Simulation summary

compound & space group & case & method & remark & calculated minimum direct band gap [eV] & experiment \\
\hline
ScZnInC$_2$ & P-4m2 & - & TPSS & doubtful: the gap is so narrow that the bands may be crossed or inverted & 0.371 & - \\
In$_2$Al$_2$S$_3$Se & Pm & +1.5% biaxial strain in the (010) plane & GW (G0W0@PBE) & - & 2.717 & - \\
Ge2SSe & P21/m & -1.6% uniaxial strain along [100] & GW (G0W0@PBE) & - & 1.391 & unstrained Ge2SSe (alloy, Pnma): smallest direct gap = 1.38 eV (polarised absorption and photoreflectance) \\
Li$_5$ZrP$_3$ & C2/c & - & HSEsol & - & 1.534 & - \\
In$_3$AlGa$_2$P$_3$As$_3$ & P31m & -0.5% biaxial strain in the (0001) plane & HSEsol & - & 0.622 & - \\
InPS$_2$Te$_2$ & C2 & -1% biaxial strain in the (001) plane & HSE06@PBE & - & 1.031 & - \\
CdZnW$_2$O$_8$ & P2 & +1.5% shear strain between [001] and [010] & HSE06@PBE & - & 4.768 & - \\
MgBi$_2$SnO$_6$ & Cm & at 7.5 GPa & HSE06 & doubtful: the step to a band edge, which was taken from another method's bands, may not hold here & 4.237 & - \\
MgHg$_3$Zn$_2$S$_6$ & P3m1 & -2.25% uniaxial strain along [0001] & r²SCAN & - & 0.744 & - \\
GaAlN2 & P3m1 & +1% biaxial strain in the (11-20) plane & PBE+D3 & - & 2.568 & - \\
SnPtS$_2$Se$_2$ & P3m1 & +2.4% uniaxial strain along [1-100], other dimensions held & HSE06@PBE & - & 1.744 & - \\
ordered Hf$_{0.5}$Zr$_{0.5}$Cl$_4$ & P2 & - & HSE06 & - & 4.914 & - \\
MgCdSn$_2$O$_6$ & R3 & +1.5% uniaxial strain along [0001] & HSE06@PBE & - & 3.446 & - \\
CZTS & Pmn2$_1$ & - & PBE & doubtful: the gap is so narrow that the bands may be crossed or inverted & 0.079 & - \\
ScN & P63mc & on the lattice of InN & PBEsol & - & 2.854 & unstrained ScN (rock-salt, Fm-3m): smallest direct gap = 2.1 eV \\
Ba$_2$LaNbSe$_6$ & C2/m & - & PBE0@PBE & - & 2.081 & - \\
CdO & F-43m & - & PBE0 & - & 1.653 & CdO (rock salt, Fm-3m): smallest direct gap = 2.3 eV \\
WSSe & P-6m2 & - & vdW-DF-cx & - & 1.012 & WSSe (alloy, P63/mmc): optical gap = 1.77 eV (1 layer, micro-photoluminescence peak) \\
K$_4$Ag$_2$AsBi & Amm2 & +3% biaxial strain in the (001) plane & HSE06@PBE & - & 1.675 & - \\
Sc6InN7 & R-3m & +3% biaxial strain in the (0001) plane, other dimensions held & PBEsol & - & 1.236 & - \\
barium antimonate & P-31m & -1.2% biaxial strain in the (11-20) plane & HSE06@PBE & - & 4.830 & - \\
CaSn$_2$CdO$_4$ & Pm & at 3 GPa & r²SCAN & - & 1.529 & - \\
cubic perovskite rubidium zinc fluoride & - & - & HSE06@PBE & - & 7.060 & - \\
NaMgHBr$_2$ & Pmmm & at 1 GPa & GW (G0W0@PBE) & - & 6.090 & - \\